First-principles data

PET-MAD-S 1.6 (machine-learned potential) predicts that Mo1 Si8 Ta1 W2 [P2/m] (remark: without LO-TO splitting) has a highest zone-center phonon frequency of 417 cm⁻¹.

MACE-MPA-0 (machine-learned potential) predicts that LaMn2Ge2C [P4/mmm] (remark: without LO-TO splitting) has a highest zone-center phonon frequency of 422 cm⁻¹.

PET-MAD-S 1.6 (machine-learned potential) gives TiW [P21/m] (+1% biaxial strain in the (001) plane) (remark: without LO-TO splitting) a highest zone-center phonon frequency of 253 cm⁻¹.

In the lab, Ge1 O4 Zr1 (I41/a) shows a highest zone-centre phonon of 802 cm⁻¹ (powder, Raman spectroscopy). rigid-ion Morse (force field) predicts that Ge1 O4 Zr1 [P4/nbm] (remark: without LO-TO splitting) has a highest zone-center phonon frequency of 942 cm⁻¹.